DFT results

monoclinic Cl2 Fr2 I3 Na3 (Cm)
functional: HSE06
mean atomic volume: 39.9 Å3/atom

monoclinic Cd1 Mg3 S2 Te2 (Pm)
functional: GGA-PBEsol
mean atomic volume: 28.0 Å3/atom

tetragonal Cu1 Ru2 Ti3 (P4/mmm)
functional: GGA-PBEsol
mean atomic volume: 14.1 Å3/atom

monoclinic Ag3 Cu1 In2 (Pm)
functional: HISS
mean atomic volume: 18.1 Å3/atom

monoclinic Nb2 O7 Pb2 (C2/m)
functional: r²SCAN
mean atomic volume: 15.2 Å3/atom

BiSbTe3 (Cm)
functional: PET-OMAD-S+D3(BJ) (machine-learned potential)
mean atomic volume: 31.1 Å3/atom

monoclinic S1 Sn1 Te1 (P21/c)
functional: HSE06+D3(BJ)
mean atomic volume: 30.7 Å3/atom

rhombohedral Al5 As2 Bi1 P2 (R3m), -1% biaxial strain in the (0001) plane
functional: GGA-PBEsol
mean atomic volume: 23.0 Å3/atom

orthorhombic Nb1 W3 (Immm), at 2 GPa
functional: HISS
mean atomic volume: 16.0 Å3/atom

rhombohedral As1 Ca2 P1 S6 (R3)
functional: LDA
mean atomic volume: 22.5 Å3/atom

CdBe4S4Se (R3m)
functional: r²SCAN
mean atomic volume: 16.8 Å3/atom

Ba2ZrPbO6 (Fm-3m)
functional: GGA-PBEsol
mean atomic volume: 15.1 Å3/atom

orthorhombic Pb2 S3 Sn1 (Pmmn)
functional: GGA-PBEsol
mean atomic volume: 25.1 Å3/atom

tetragonal K2 S1 (P42/mnm)
functional: GGA-PBEsol
mean atomic volume: 39.8 Å3/atom
measured: K2 S1 (Fm-3m): volume 33.65 Å³/atom (diffraction)

orthorhombic Cu3 Ni3 Sn2 (Fmmm), +3% biaxial strain in the (100) plane
functional: PET-OMat-S (machine-learned potential)
mean atomic volume: 13.8 Å3/atom

SbGaAlAs3 (C2221)
functional: HSE06
mean atomic volume: 25.1 Å3/atom

MgNi2Al (P4/mmm), +0.75% uniaxial strain along [110]
functional: AM05
mean atomic volume: 12.8 Å3/atom

Cu2GaBS4 (I-4), +1.5% uniaxial strain along [100]
functional: PET-OMAD-S+D3(BJ) (machine-learned potential)
mean atomic volume: 15.5 Å3/atom

B1 ScSe
functional: GGA-PBEsol
mean atomic volume: 19.7 Å3/atom
measured: volume 20.09 Å³/atom (diffraction)

triclinic Ag2 As1 O6 V1 (P-1)
functional: GGA-PBEsol
mean atomic volume: 13.0 Å3/atom

tetragonal Ag1 Ba1 Cd2 Si1 (I4mm)
functional: r2SCAN+SOC
mean atomic volume: 24.8 Å3/atom

monoclinic Ba2 Cd1 Mg1 Se6 Zn2 (C2/m)
functional: SOGGA
mean atomic volume: 24.5 Å3/atom

trigonal Mo6 Ta2 Ti1 (P-31m)
functional: EAM (force field)
mean atomic volume: 16.3 Å3/atom

tetragonal As4 Si1 Sn1 Zn2 (I-42m), at 1.5 GPa
functional: LDA
mean atomic volume: 22.0 Å3/atom

rhombohedral Hg1 Mg1 O2 (R-3m)
functional: TM
mean atomic volume: 13.3 Å3/atom

trigonal La1 Mg1 P2 Pt2 (P-3m1)
functional: LDA
mean atomic volume: 18.0 Å3/atom

rhombohedral Ge1 Se2 Zn1 (R3m)
functional: rev-vdW-DF2
mean atomic volume: 23.9 Å3/atom

trigonal Pb5 Se2 Te4 Zn1 (P3m1)
functional: r²SCAN
mean atomic volume: 40.2 Å3/atom

rhombohedral Ag1 Al1 Mo3 Nb3 (R3)
functional: r2SCAN+SOC
mean atomic volume: 16.5 Å3/atom

Ti2Pd2Au2InAl (P-4m2)
functional: BEEF-vdW
mean atomic volume: 17.1 Å3/atom

orthorhombic Cd2 Hg2 S1 Se1 Te2 (Cmm2)
functional: LDA
mean atomic volume: 29.8 Å3/atom

α-Cs3Sb2Cl9 (P-3m1)
functional: GGA-PBEsol
mean atomic volume: 32.5 Å3/atom
measured: Cs3Sb2Cl9 (P321): volume 33.68 Å³/atom (diffraction)